{"formula": "cubic Ir₄ScMg", "sg": "F4̄3m, No. 216", "case": "ε = +1% along [111], all other strain components zero", "xc": "HSE12s+SOC", "calculated band-gap energy [eV]": 0.00}
{"formula": "InSbS4", "sg": "P-1", "case": "on the lattice of InSbSe4", "xc": "HSE06", "calculated band-gap energy [eV]": 0.00}
{"formula": "monoclinic PtVS₃Se", "sg": "Pm, No. 6", "xc": "LDA", "remark": "doubtful: it includes the strain energy of another functional's geometry", "E_form [eV per atom]": -0.64}
{"formula": "triclinic C₁₆H₂Br₂F₁₀N₄", "sg": "P1̄, No. 2", "case": "under 6 GPa", "xc": "evGW0@r2SCAN", "calculated band-gap energy [eV]": 3.73}
{"formula": "Fe", "sg": "R-3m", "xc": "PBEsol", "volume [Å^3/atom]": 9.8, "experimental value": "Fe (Im-3m): volume = 11.84 Å³/atom (diffraction)"}
{"formula": "triclinic C₁₆H₂₂N₂O₄S", "sg": "P1, No. 1", "case": "under 4 GPa", "xc": "optB88-vdW", "effective mass of electrons [m_0]": 0.77}
{"formula": "tetragonal Ni₅Fe₃", "sg": "P4/mmm, No. 123", "xc": "MS2", "density of electronic states g(E) within roughly 0.2 eV on either side of the Fermi level [states/eV per atom]": 0.605, "spin polarization near the Fermi level [%]": -52.02, "maximum spin magnetic moment on a single atom [Bohr magnetons]": 2.808}
{"formula": "trigonal Zn₅CdSe₄Te₂", "sg": "P31m, No. 157", "case": "(0001) in-plane biaxial strain of +1.6%", "xc": "PBEsol0", "calculated band-gap energy [eV]": 2.29}
{"formula": "Sr2UMgO6", "sg": "Fm-3m", "xc": "TASK", "remark": "doubtful", "hole eff. mass (directional harmonic avg.) [m_0]": 4.587}
{"formula": "tetragonal InYOSe₂", "sg": "P4/nmm, No. 129", "xc": "MACE-MPA-0 (machine-learned potential)", "frequency of the lowest Γ-point optical mode (negative values denote imaginary frequencies) [cm-1]": 27.40}
{"formula": "K2NaAg3C6", "sg": "C2/m", "xc": "PBEsol", "volume [Å^3/atom]": 21.8}
{"formula": "La4As2SSe2", "sg": "C2/m", "case": "-1% uniaxial strain along [010]", "xc": "r²SCAN", "a [angstrom]": 16.34, "length of lattice vector b [angstrom]": 4.354, "lattice constant c [angstrom]": 7.453, "crystal density [g/cc]": 5.731, "average nearest-neighbor distance ⟨d_NN⟩ [angstrom]": 2.948, "distance from sulfur to the closest atom in its first coordination shell [angstrom]": 2.830}
{"formula": "hexagonal PdNiPt₈La₂", "sg": "P6/mmm, No. 191", "case": "(101̄0) in-plane biaxial strain of +1%", "xc": "PET-OMAD-S (machine-learned potential)", "volume [Å^3/atom]": 18.1}
{"formula": "tetragonal AlIr₃", "sg": "I4/mcm, No. 140", "case": "under 10 GPa", "xc": "PBEsol", "density of electronic states g(E) within roughly 0.2 eV on either side of the Fermi level [states/eV per atom]": 0.744}
{"formula": "tetragonal Ni₂RuMgC", "sg": "P4/mmm, No. 123", "xc": "MACE-MPA-0 (machine-learned potential)", "G_Hill [GPa]": 70.09, "VRH Young's modulus [GPa]": 185.4, "C11 [GPa]": 276.4, "C12 [GPa]": 102.3, "C13 [GPa]": 113.5, "C33 [GPa]": 370.9}
{"formula": "monoclinic AgCuSbO₃", "sg": "Pc, No. 7", "xc": "SevenNet-0+D3(BJ) (machine-learned potential)", "compression modulus [GPa]": 68}